Simulation summary

r2SCAN gives ordered Al0.75In0.25Sb (P-43m, cubic) a mean lattice thermal conductivity at 300 K of 22.07 W/(m K) and a mean lattice thermal conductivity at 300 K with a single isotope of each element of 22.42 W/(m K).
PET-OMat-S (machine-learned potential) gives AlBN2 (R3m) a mean lattice thermal conductivity at 300 K of 32.37 W/(m K), a lattice thermal conductivity across the c axis at 300 K of 33.95 W/(m K) and a mean lattice thermal conductivity at 300 K with a single isotope of each element of 32.84 W/(m K).
PET-OMAD-S (machine-learned potential) gives wurtzite aluminium antimonide a mean lattice thermal conductivity at 300 K of 29.89 W/(m K), a lattice thermal conductivity across the c axis at 300 K of 29.36 W/(m K), a lattice thermal conductivity along the c axis at 300 K of 30.95 W/(m K) and a mean lattice thermal conductivity at 300 K with a single isotope of each element of 30.41 W/(m K). As measured, AlSb (F-43m) has a thermal conductivity of 57 W/(m K) (300 K, handbook value). As measured, AlSb (sphalerite, F-43m) has a thermal conductivity of 60 W/(m K) (300 K).
PBEsol predicts that wurtzite AlAs (P63mc) has a mean lattice thermal conductivity at 300 K of 61.40 W/(m K), a lattice thermal conductivity across the c axis at 300 K of 60.77 W/(m K), a lattice thermal conductivity along the c axis at 300 K of 62.65 W/(m K) and a mean lattice thermal conductivity at 300 K with a single isotope of each element of 61.40 W/(m K). Measurements on AlAs (F-43m) find a thermal conductivity of 0.91 W/(cm K) and a thermal conductivity of 91 W/(m K) (300 K, handbook value). Measurements on AlAs (sphalerite, F-43m) find a thermal conductivity of 84 W/(m K) (300 K).
PET-OMat-S (machine-learned potential) gives CuAu-I Ga0.5Al0.5As (at 3 GPa) a mean lattice thermal conductivity at 300 K of 36.91 W/(m K), a lattice thermal conductivity across the c axis at 300 K of 37.63 W/(m K), a lattice thermal conductivity along the c axis at 300 K of 35.48 W/(m K) and a mean lattice thermal conductivity at 300 K with a single isotope of each element of 37.42 W/(m K). In experiments on Ga0.5Al0.5As (alloy, F-43m) at ambient pressure, the thermal conductivity is 11 W/(m K) (alloy).
PET-OMAD-S (machine-learned potential) gives SrTiN2 (P4/nmm, tetragonal) a mean lattice thermal conductivity at 300 K of 8.152 W/(m K), a lattice thermal conductivity across the c axis at 300 K of 8.723 W/(m K), a lattice thermal conductivity along the c axis at 300 K of 7.010 W/(m K) and a mean lattice thermal conductivity at 300 K with a single isotope of each element of 8.197 W/(m K).
PET-OMat-S (machine-learned potential) predicts that chalcopyrite-type CuPN2 has a mean lattice thermal conductivity at 300 K of 10.20 W/(m K), a lattice thermal conductivity across the c axis at 300 K of 8.652 W/(m K), a lattice thermal conductivity along the c axis at 300 K of 13.30 W/(m K) and a mean lattice thermal conductivity at 300 K with a single isotope of each element of 10.23 W/(m K).
r2SCAN predicts that ScGaAl2N4 (Cmmm) has a mean lattice thermal conductivity at 300 K of 13.53 W/(m K) and a mean lattice thermal conductivity at 300 K with a single isotope of each element of 13.59 W/(m K).
PBEsol predicts that InGaAlAs3 (C2221) (remark: doubtful) has a mean lattice thermal conductivity at 300 K of 15.09 W/(m K) and a mean lattice thermal conductivity at 300 K with a single isotope of each element of 15.14 W/(m K).
PET-MAD-S 1.6+D3(BJ) (machine-learned potential) predicts that Ga2AlAs3 (P3m1, trigonal) (at 2 GPa) has a mean lattice thermal conductivity at 300 K of 37.79 W/(m K), a lattice thermal conductivity across the c axis at 300 K of 40.04 W/(m K), a lattice thermal conductivity along the c axis at 300 K of 33.28 W/(m K) and a mean lattice thermal conductivity at 300 K with a single isotope of each element of 38.36 W/(m K).
r2SCAN gives KSbTe2 (R-3m, rhombohedral) (remark: doubtful) a mean lattice thermal conductivity at 300 K of 1.021 W/(m K), a lattice thermal conductivity across the c axis at 300 K of 1.151 W/(m K), a lattice thermal conductivity along the c axis at 300 K of 0.762 W/(m K) and a mean lattice thermal conductivity at 300 K with a single isotope of each element of 1.024 W/(m K).
PET-MAD-S 1.6+D3(BJ) (machine-learned potential) gives Sc2InN3 (P-3m1, trigonal) (at 8 GPa) a mean lattice thermal conductivity at 300 K of 22.38 W/(m K), a lattice thermal conductivity across the c axis at 300 K of 24.02 W/(m K), a lattice thermal conductivity along the c axis at 300 K of 19.10 W/(m K) and a mean lattice thermal conductivity at 300 K with a single isotope of each element of 22.41 W/(m K).
PET-OMAD-S (machine-learned potential) gives ordered In0.4Al0.6N (R-3m, rhombohedral) (+2% uniaxial strain along [11-20]) a mean lattice thermal conductivity at 300 K of 8.005 W/(m K), a lattice thermal conductivity across the c axis at 300 K of 9.117 W/(m K), a lattice thermal conductivity along the c axis at 300 K of 5.782 W/(m K) and a mean lattice thermal conductivity at 300 K with a single isotope of each element of 8.011 W/(m K).
PBEsol predicts that cadmium carbodiimide (R-3m, rhombohedral) has a mean lattice thermal conductivity at 300 K of 6.146 W/(m K), a lattice thermal conductivity across the c axis at 300 K of 5.470 W/(m K), a lattice thermal conductivity along the c axis at 300 K of 7.499 W/(m K) and a mean lattice thermal conductivity at 300 K with a single isotope of each element of 6.192 W/(m K).
PBEsol predicts that SrCaS2 (R-3m) (remark: doubtful) has a mean lattice thermal conductivity at 300 K of 8.846 W/(m K), a lattice thermal conductivity along the c axis at 300 K of 7.767 W/(m K) and a mean lattice thermal conductivity at 300 K with a single isotope of each element of 9.064 W/(m K).
PBEsol gives AgGaGeO4 (I-4, tetragonal) (remark: doubtful) a mean lattice thermal conductivity at 300 K of 1.891 W/(m K), a lattice thermal conductivity along the c axis at 300 K of 1.801 W/(m K) and a mean lattice thermal conductivity at 300 K with a single isotope of each element of 1.895 W/(m K).
PET-OMat-S (machine-learned potential) gives ordered Ga0.5Al0.5P (Pmn2_1, orthorhombic) a mean lattice thermal conductivity at 300 K of 38.13 W/(m K) and a mean lattice thermal conductivity at 300 K with a single isotope of each element of 38.94 W/(m K).
PET-OMAD-S+D3(BJ) (machine-learned potential) predicts that wurtzite beryllia (-1% biaxial strain in the (10-10) plane) has a mean lattice thermal conductivity at 300 K of 414.2 W/(m K), a lattice thermal conductivity across the c axis at 300 K of 412.8 W/(m K), a lattice thermal conductivity along the c axis at 300 K of 417.1 W/(m K) and a mean lattice thermal conductivity at 300 K with a single isotope of each element of 422.2 W/(m K). Measurements on unstrained BeO (P63mc) find a thermal conductivity of 2.1 W/(cm K) (ceramic, 98% BeO). Measurements on unstrained BeO (bromellite, P63mc) find a thermal conductivity of 370 W/(m K) (in the basal plane). Measurements on unstrained BeO (wurtzite, P63mc) find a thermal conductivity of 250 W/(m K) (ceramic).
PBEsol predicts that zinc-blende InSb (F-43m) has a mean lattice thermal conductivity at 300 K of 13.91 W/(m K) and a mean lattice thermal conductivity at 300 K with a single isotope of each element of 14.00 W/(m K). Experimentally, it has a thermal conductivity of 0.17 W/(cm K), or 17 W/(m K) (cubic, 300 K).
rVV10 gives 1T-hafnium(IV) selenide a mean lattice thermal conductivity at 300 K of 6.261 W/(m K), a lattice thermal conductivity across the c axis at 300 K of 8.395 W/(m K), a lattice thermal conductivity along the c axis at 300 K of 1.994 W/(m K) and a mean lattice thermal conductivity at 300 K with a single isotope of each element of 6.312 W/(m K).
PET-MAD-S 1.6 (machine-learned potential) gives ordered Mg0.75Zn0.25O (Cmmm, orthorhombic) a mean lattice thermal conductivity at 300 K of 17.48 W/(m K) and a mean lattice thermal conductivity at 300 K with a single isotope of each element of 18.21 W/(m K).
PET-OMAD-S+D3(BJ) (machine-learned potential) predicts that HfPtS4 (P-3m1, trigonal) has a mean lattice thermal conductivity at 300 K of 32.09 W/(m K), a lattice thermal conductivity across the c axis at 300 K of 46.65 W/(m K), a lattice thermal conductivity along the c axis at 300 K of 2.985 W/(m K) and a mean lattice thermal conductivity at 300 K with a single isotope of each element of 33.00 W/(m K).
r2SCAN gives AlSbO3 (R3m, rhombohedral) (remark: doubtful: two programs disagree under PBEsol) a mean lattice thermal conductivity at 300 K of 12.70 W/(m K), a lattice thermal conductivity across the c axis at 300 K of 13.00 W/(m K), a lattice thermal conductivity along the c axis at 300 K of 12.08 W/(m K) and a mean lattice thermal conductivity at 300 K with a single isotope of each element of 12.76 W/(m K).
PET-OMat-S (machine-learned potential) predicts that anatase TiO2 (I41/amd) (-1.6% biaxial strain in the (001) plane) has a mean lattice thermal conductivity at 300 K of 7.810 W/(m K), a lattice thermal conductivity across the c axis at 300 K of 9.487 W/(m K), a lattice thermal conductivity along the c axis at 300 K of 4.456 W/(m K) and a mean lattice thermal conductivity at 300 K with a single isotope of each element of 7.829 W/(m K). Experimentally, TiO2 (I41/amd) has a thermal conductivity of 13.9 W/(m K) (film, 345 nm, in the basal plane, 295 K, beam-offset time-domain thermoreflectance) and a thermal conductivity of 4.3 W/(m K) (film, 345 nm, along c, 295 K, time-domain thermoreflectance). Experimentally, TiO2 (anatase, I41/amd) has a thermal conductivity of 5.7 W/(m K) (300 nm polycrystalline sputtered film, through-thickness, electrical conductivity below 3 S/m, pulsed light heating thermoreflectance).